- AlN, +1% uniaxial deformation along [0001]: SCAN+rVV10 strain energy E_s 1.031 meV atom⁻¹, uniaxial stress (tension positive) 3.566 GPa
- PdGa2 in Fm-3m: PBEsol incompressibility 109 GPa
- AlBN2 in R3m, under uniaxial strain of +1.6% in the [0001] direction, other dimensions fixed: HSE06 calculated direct band gap 5.356 eV
- BaMg3Te4 in P63/mmc: GLLB-SC calculated bandgap 2.21 eV
- zinc-blende ZnS in F-43m, +1.6% equibiaxial strain in (110): Stillinger-Weber (force field) lowest optical-branch frequency at the BZ center (negative for an imaginary mode) 463.7 cm⁻¹
- ordered Mo0.75W0.25 in Pm-3n: r²SCAN λ_ep 0.381, electron MFP at 300 K 7.005 nm
- ordered HgS0.8Te0.2 in I-4m2: PBEsol lowest optical-branch frequency at the BZ center (negative for an imaginary mode) 12.62 cm⁻¹, average lattice thermal conductivity at 300 K 0.572 W/m·K, κ_lat ⊥ c at 300 K 0.627 W/m·K, orientation-averaged phonon thermal conductivity at 300 K for isotopically pure material 0.573 W/m·K
- ordered Ga0.75Al0.25P0.25As0.75 in Pmm2, -1.5% equibiaxial strain in (001): optB86b-vdW mean atomic volume 22.2 Å³/atom
- KNa2P in Fm-3m: r²SCAN electron effective mass 0.17 m_e
- PtNi5 in P-6m2, -0.75% equibiaxial strain in (0001): MEAM (force field) strain energy E_s 1.792 meV atom⁻¹, average in-plane normal stress (+ tensile, − compressive) -3.298 GPa
- Rb2ZnCdOSe2 in Cm: mBEEF mean atomic volume 26.6 Å³/atom
- KCuAl2Se4 in I-4: PET-MAD-S 1.6+D3(BJ) (machine-learned potential) lowest optical-branch frequency at the BZ center (negative for an imaginary mode) 50.35 cm⁻¹
- MgGa2GeN4 in I-42m: r²SCAN+rVV10 E_form -0.73 eV per atom
- HfSH2 in R-3m: optB88-vdW calculated direct band gap 1.241 eV
- In4SeS3 in Cm, -1% biaxial strain in the (100) plane: r²SCAN+D3(BJ) mean atomic volume 27.0 Å³/atom
- r-BN, +2% equibiaxial strain in (0001): rev-vdW-DF2 mean atomic volume 9.2 Å³/atom; vs experiment: unstrained BN (F-43m): volume = 5.91 Å³/atom (diffraction)
- WPd3 in I4/mmm, at 10 GPa: r²SCAN ΔV/V -3.593 %
- Au2AsPO8 in C2: r²SCAN (remark: doubtful) m_h* (harmonic average over directions) 2.444 m_e
- CsYZnSe3 in Cmcm: vdW-DF3-opt2 E_form -1.46 eV per atom
- MgAg2GeS4 in I-42m: LDA lowest optical-branch frequency at the BZ center (negative for an imaginary mode) 41.50 cm⁻¹
- CsMgAgO2 in Cmme: SevenNet-0 (machine-learned potential) E_form -1.44 eV per atom
- Rb2PdSSe in Imm2: r²SCAN+D3(BJ)-ATM E_form -1.09 eV per atom
- Sr3OTe2 in P-3m1: PBEsol E_form -1.87 eV per atom
- VCr3B2 in Fmm2, +1.6% uniaxial deformation along [001]: rVV10 density of states within about 0.2 eV of the Fermi energy 0.872 states/eV per atom, strain energy E_s 3.066 meV atom⁻¹, uniaxial stress (tension positive) 6.425 GPa